Computed values

Compound  Symmetry  Case  Functional  Remark  Result  expt.
TaNb3Sb4  Pmm2  -  PET-OMAD-S (machine-learned potential)  -  bulk modulus 136 GPa  -
ordered Si0.5Ge0.5  No. 51  biaxial ε∥ = +1.2%, (100) plane  GGA-PBEsol  -  wavenumber of the lowest-lying optical phonon at the Brillouin zone centre (negative if imaginary) 96.57 cm-1  -
Ti2NbAl9  No. 12  -  MACE-MPA-0 (machine-learned potential)  -  V/N 15.5 A^3/atom  -
ZrMoN2  No. 164  +1% strain applied along the [1-100] axis  GGA-PBE  -  D(E) averaged from about 0.2 eV below to about 0.2 eV above EF 0.346 states/eV per atom; Fermi-surface average of vF 3.401 10⁵ m/s; ΔE vs. the undeformed cell 1.222 meV atom⁻¹; tension-positive uniaxial stress 3.652 GPa  -
ScCu2GaO4  No. 164  biaxial ε∥ = -3%, (0001) plane  GGA-PBEsol  -  ΔE vs. the undeformed cell 17.89 meV atom⁻¹; ⟨σ∥⟩ (tension positive) -8.197 GPa  -
TiMoN  No. 160  -  GGA-PBE  -  enthalpy of formation -0.78 eV atom⁻¹  -
Mg3Al2N4  C2/c  -2.25% biaxial strain in the (010) plane, other dimensions held  GGA-PBEsol  without LO-TO splitting  highest Γ-point phonon frequency 830 cm-1  -
PbZn4Se3Te2  No. 160  -  GGA-PBEsol  -  enthalpy of formation -0.45 eV atom⁻¹  -
TiBiAl2O6  No. 146  -  PET-OMat-S (machine-learned potential)  -  c44 69.49 GPa; Voigt-Reuss-Hill Poisson ratio ν_VRH 0.290; longitudinal acoustic velocity (polycrystalline average) 6.486 km s⁻¹; isotropic aggregate VS 3.530 km s⁻¹; Debye characteristic temperature from elastic data 533.4 K  -
Fe2Pt3Pd3  No. 99  biaxial ε∥ = +2.4%, (001) plane  GGA-PBEsol  -  unit cell dimension a 3.932 angstrom; unit-cell parameter c 7.444 angstrom; theoretical density 14.66 g/cm^3; mean nearest-neighbor separation 2.700 angstrom; smallest first-neighbour distance of palladium 2.695 angstrom; longest Pd bond length in the first coordination shell 2.780 angstrom  -
PbGePAs  No. 160  in the PbSnPAs lattice  PBE+D3(BJ)  -  mean nearest-neighbor separation 2.488 angstrom; average nearest-neighbor distance at the 4-coordinate Ge site 2.527 angstrom  -
Mg2SnO4  Pbam  -  PET-OMat-S (machine-learned potential)  -  Hill-averaged shear modulus GH 65.42 GPa; polycrystalline Young's modulus (Hill) 167.7 GPa; structural energy difference relative to the Imma form 40.69 meV atom⁻¹; Voigt-Reuss-Hill Poisson ratio ν_VRH 0.282; longitudinal acoustic velocity (polycrystalline average) 6.729 km s⁻¹; isotropic aggregate VS 3.709 km s⁻¹  Mg2SnO4 (spinel, Fd-3m): longitudinal speed of sound 6.83 km/s (polycrystal), transverse speed of sound 3.91 km/s (polycrystal)
alpha-nickel(II) sulfide  -  biaxial ε∥ = -1.2%, (11-20) plane  GGA-PBEsol  -  V/N 12.6 A^3/atom  unstrained NiS (P63/mmc): volume 13.71 Å³/atom (300 K, diffraction)
SnPSe3  No. 12  -  HSE06@PBE  -  theoretical band gap 0.78 eV  SnPSe3 (Pc): band gap 2.0 eV (77 K)
aluminum antimonide (AlSb)  -  biaxial ε∥ = -1.2%, (001) plane  GGA-PBE  without LO-TO splitting  highest Γ-point phonon frequency 310 cm-1  unstrained AlSb (F-43m): highest zone-centre phonon 319 cm⁻¹ (infrared reststrahlen reflectivity)
B2 LuIr  No. 221  biaxial ε∥ = -0.5%, (001) plane  GGA-PBEsol  -  ΔE vs. the undeformed cell 0.841 meV atom⁻¹; ⟨σ∥⟩ (tension positive) -1.212 GPa  -